Simulation summary

Formula	Space group	Case	Method	Remark	Result	observed
Cs2ClI	R-3m	neutral Cl interstitial, 28-atom simulation cell	PBEsol0	-	calculated largest Eg near the Fermi energy 4.139 eV; calculated electronic gap between occupied and empty levels 1.119 eV; M_tot per cell 1 μ_B; largest atomic spin magnetic moment 0.275 μ_B	-
MoWSTe3	Pmc21	two-dimensional structure, 1-layer slab	SevenNet-l3i5 (machine-learned potential)	doubtful: it includes the strain energy of another functional's geometry	formation energy per atom -0.3 eV per atom	-
WSeTe	P-6m2	neutral Se interstitial, 24-atom cell	rev-vdW-DF2	-	calculated electronic gap between occupied and empty levels 0.000 eV	-
Y4MgZnS8	F-43m	-	PET-OMat-S+D3(BJ) (machine-learned potential)	-	incompressibility 68 GPa	-
ZnMg7	P-6m2	-	PW91	doubtful	D(E) averaged from about 0.4 eV below to about 0.4 eV above EF 0.364 states/eV per atom	-
Mo4Se3Te5	Pm	-	PBE+D3(BJ)	-	formation energy per atom -0.3 eV per atom	-
wurtzite CuCl	P63mc	(11-20) surface, 7.4 Å film	PBEsol	-	VBM depth below vacuum 5.3 eV	-
Zn2Ge2AsP3	C2	-	PBE	-	incompressibility 70 GPa	-
TiHf2GeO8	P1	-	MACE-MPA-0+D3(BJ) (machine-learned potential)	-	formation energy per atom -3.1 eV per atom	-
α-quartz SiO2	P3221	(0001) surface, 5.5 Å film	LDA	-	calculated lowest direct band-gap energy E_dir 3.670 eV	bulk SiO2 (P42/mnm): optical gap = 8.75 eV (single crystal, 290 K, optical absorption threshold)
Nb2TaCN2	C2	substitutional P on the C site, +2.4% biaxial strain in the (100) plane (indexed on the ordered cell), 1 in 4	LDA	-	D(E) averaged from about 0.4 eV below to about 0.4 eV above EF 0.371 states/eV per atom	-
PbSe	-	thin (001)-oriented layer, roughly 9 angstroms thick	HSE06	-	E_vac − E_CBM 3.5 eV	-
Ge3SiO8	P2	neutral F in an interstitial position, pure-element reservoirs, 24-atom supercell	RPBE	doubtful: it includes the strain energy of another functional's geometry	ΔEf 4.2 eV	-
B1 RbBr	-	(1 1 0) slab, 14.9-Å-thick slab	r2SCAN	-	nearest-neighbor distance averaged over all atoms 3.403 Å; distance between the top and bottom atomic planes of the slab 12.14 Å; shortest interatomic distance 3.372 Å	-
ScNaCs2I6	Fm-3m	(1 1 0) slab, 12.6-Å-thick slab	PBEsol	-	calculated E_gap 2.0 eV	bulk ScNaCs2I6 (Fm-3m): optical gap = 3.1 eV (powder, diffuse reflectance)
CdZnS2	R3m	-	PBEsol	-	lattice constant a 3.943 Å; cell length c 19.56 Å	-
alpha-MoSi2	I4/mmm	(110) surface, 11.3 Å film	LDA	doubtful: it includes the strain energy of another functional's geometry	surface energy γ 2.5 J m⁻²	-
orthorhombic GeSe	-	two-dimensional structure, 3-layer-thick film	HSE06@PBE	-	calculated E_gap 1.4 eV	GeSe (Pnma): band gap = 1.26 eV (nanostructure, 4 layers, diffuse reflectance)
NbC	F-43m	(1 1 0) slab, 3.4-Å-thick slab	PBE	-	D(E) averaged from about 0.2 eV below to about 0.2 eV above EF 1.018 states/eV per atom	-
SbSeI	Pnma	substitutional Bi on the Se site, on 1 of 8 sublattice sites	optB88-vdW	doubtful	M_tot per cell 0.203 μ_B; largest atomic spin magnetic moment 0.046 μ_B	-
PbF2	Fm-3m	(1 1 1) slab, 6.8-Å-thick slab	r2SCAN	-	E_vac − E_CBM 1.8 eV	-
tetragonal BaO2	I4/mmm	substitutional F on the O site, doped with 25% fluorine	PBE	-	calculated largest Eg near the Fermi energy 1.904 eV; calculated electronic gap between occupied and empty levels 0.021 eV	-
B2 CuY	-	-	LDA	-	D(E) averaged from about 0.4 eV below to about 0.4 eV above EF 0.733 states/eV per atom	-
CoMoSi	Pnma	(1 0 0) slab, 6.0-Å-thick slab	PBE	-	VBM depth below vacuum 4.6 eV	-
2H-CoAgO2	P63/mmc	(11-20) slab, 4.3-Å-thick slab	PBE	-	surface energy γ 1.3 J m⁻²	-
AlGa5N6	Cm	neutral Ga vacancy defect (site 4 of 5), 36-atom simulation cell	PBEsol	-	largest atomic spin magnetic moment 0.441 μ_B	-
MnLi2O2F	Cc	(0 1 0) slab, 4.4-Å-thick slab	MS2	-	VBM depth below vacuum 3.8 eV	-
SnPb4Se5	I4/mmm	(1 0 0) slab, 6.6-Å-thick slab	PET-MAD-S 1.6 (machine-learned potential)	-	surface energy γ 0.6 J m⁻²	-
ZnMgO2	R-3m	(11-20) slab, 7.6-Å-thick slab	rigid-ion Morse (force field)	-	surface energy γ 2.0 J m⁻²	-
WMoTe4	P-6m2	neutral Te vacancy defect (next to 3 W), 24-atom simulation cell	HSE06@PBE	doubtful: the step to a band edge, which was taken from another method's bands, may not hold here	calculated largest Eg near the Fermi energy 0.683 eV; calculated electronic gap between occupied and empty levels 0.683 eV	-
TaNbN2	P-6m2	O substituting for N, 1 in 24	r2SCAN	-	lattice constant a 2.957 Å; cell length c 5.624 Å; mean distance between the dopant and its 6 nearest neighbours 2.248 Å; relative change in mean atomic volume 0.207 %	-
AlZnSc2	Fm-3m	(1 1 0) slab, 9.4-Å-thick slab	PET-OMat-S (machine-learned potential)	-	surface energy γ 1.2 J m⁻²	-